Calculated properties

MS2 predicts that tetragonal lead(II) titanate has an E_form of -2.38 eV/atom. Measurements on it find a formation enthalpy of -1191 kJ/mol, or -2.468 eV/atom (single crystal, 298 K, Knudsen effusion mass spectrometry with DSC heat capacities).
DFT (PBE) predicts that dipotassium peroxide (Cmce, #64) has an E_form of -1.05 eV/atom. In the lab, it shows a formation enthalpy of -494.1 kJ/mol (298.15 K).
r²SCAN+D3 gives palladium thiophosphate (P-3m1, #164) a volume per atom of 22.8 Å3/atom. In the lab, it shows a volume of 22.54 Å³/atom (diffraction).
vdW-DF-cx predicts that NaSmP2S6 (P21/c) has an E_form of -0.99 eV/atom.
optB88-vdW gives NiCO3 (R-3c) a lattice parameter a of 4.622 angstrom and a length of lattice vector c of 14.655 angstrom. Measurements on it find a = 4.598, c = 14.723 Å (calcite type, 299 K, X-ray diffraction).
MS2 gives DyVO4 (I41/amd) an elastic modulus C33 of 317 GPa, an elastic modulus C44 of 46.2 GPa and an elastic modulus C66 of 18.5 GPa. Experiment gives DyVO4 (I41/amd) a C66 of 15 GPa (tetragonal I4_1/amd, 298 K, Brillouin scattering).
DFT (PBE) predicts that aluminium trichloride (C2/m, #12) has a volume per atom of 26.7 Å3/atom. Experimentally, it has a volume of 22.09 Å³/atom (diffraction).
HSE06+D3 predicts that caesium triborate (P212121, #19) has an E_form of -2.56 eV/atom.
HSEsol predicts that cubic trihafnium tetranitride (I-43d, #220) has a bulk elastic modulus of 257 GPa. Experimentally, Hf3N4 (I-43d) has a bulk modulus of 227 GPa (powder, compression measurements).
revTPSS predicts that NaVSi2O6 (C2/c) has a spin contribution to the V magnetic moment of 1.48 μ_B.
DFT (PBE) predicts that cotunnite-type barium diiodide has an E_form of -1.82 eV/atom. As measured, BaI2 (Pnma) has a formation enthalpy of -605 kJ/mol, or -2.09 eV/atom (PbCl2 type).
r²SCAN+rVV10 predicts that delafossite silver indium oxide has a volume per atom of 14.6 Å3/atom. As measured, AgInO2 (R-3m) has a volume of 14.63 Å³/atom (diffraction).
LAK gives potassium lead chloride (P21/c, #14) a theoretical band gap of 4.26 eV. Experimentally, it has a band gap of 4.79 eV (monoclinic).
revPBE gives Th3P4-type La3Te4 a volume per atom of 33.2 Å3/atom. When it is measured, the volume is 31.79 Å³/atom (diffraction).
AM05 gives Ta5Ge3 (I4/mcm) a lattice parameter a of 6.589 angstrom and a length of lattice vector c of 11.947 angstrom. Experimentally, it has a = 6.599, c = 12.01 Å (α).
HSEsol predicts that yttrium tetraboride (P4/mbm, #127) has a volume per atom of 9.9 Å3/atom. Experiment gives it a volume of 10.16 Å³/atom (diffraction).
MS2 predicts that orthorhombic GeS2 (Fdd2) (remark: it relaxed far from the starting structure) has an E_form of -0.42 eV/atom. Measurements on GeS2 (P21/c) find a formation enthalpy of -125 kJ/mol (at 298 K, by fluorine bomb calorimetry).
HSE06+D3 predicts that alpha-moly disilicide (I4/mmm, #139) has an E_form of -0.71 eV/atom. In the lab, it shows a formation enthalpy of -132 kJ/mol (298 K, Knudsen effusion).
DFT (PBE) predicts that In3 Yb1 (Pm-3m, #221) has an E_form of -0.36 eV/atom.
r2SCAN meta-GGA predicts that carbon (Fd-3m, #227) has a crystal cohesive energy of 7.50 eV/atom. As measured, C (Fd-3m) has a cohesive energy of 170 kcal/mol (diamond, approximate).
vdW-DF2 predicts that monoclinic copper monoxide has an E_form of -0.85 eV/atom. When it is measured, the formation enthalpy is -37.6 kcal/mol (tenorite, 298 K).
HSE06+D3 predicts that K1 Sb1 (P21/c, #14) has a theoretical minimum vertical gap between the valence and conduction bands of 1.36 eV. Measurements on it find a band gap of 0.9 eV.
PBE0 gives molybdenum(III) bromide (Pmmn, #59) a spin contribution to the Mo magnetic moment of 2.07 μ_B.
r2SCAN meta-GGA gives Ag6 Mo10 O33 (P-1, #2) a crystal cohesive energy of 5.15 eV/atom.
r²SCAN0 predicts that half-Heusler TiPtSn (F-43m) has a theoretical band gap of 2.14 eV.
r²SCAN+rVV10 gives cubic perovskite barium metatitanate a volume per atom of 12.6 Å3/atom. Experiment gives BaTiO3 (Pm-3m) a volume of 13.14 Å³/atom (298 K, diffraction).
vdW-DF-cx predicts that lillianite (Pb3Bi2S6) has a bulk elastic modulus of 56 GPa.
PBE+D3 gives tungsten(IV) telluride (Pmn21, #31) an E_form of -0.08 eV/atom. In experiments on it, the formation enthalpy is -38 kJ/mol (single crystal, 298.15 K, fluorine combustion calorimetry).
optB86b-vdW, Reuss's bound, as under hydrostatic pressure gives monoclinic caesium dihydrogen phosphate (P21/m, #11) a bulk elastic modulus of 24 GPa.
vdW-DF3-opt2 predicts that lacunar spinel GaV4Se8 (F-43m) has a spin contribution to the V magnetic moment of 1.15 μ_B.
r²SCAN0 predicts that tetragonal γ-lithium aluminium oxide has a volume per atom of 10.2 Å3/atom. Experimentally, it has a volume of 10.43 Å³/atom (345 K, diffraction).
revTPSS gives thallium monochloride (Pm-3m, #221) a theoretical band gap of 2.03 eV. As measured, TlCl (Pm-3m) has a band gap of 3.25 eV (CsCl structure, 4.2 K, indirect, X6+ to R6-).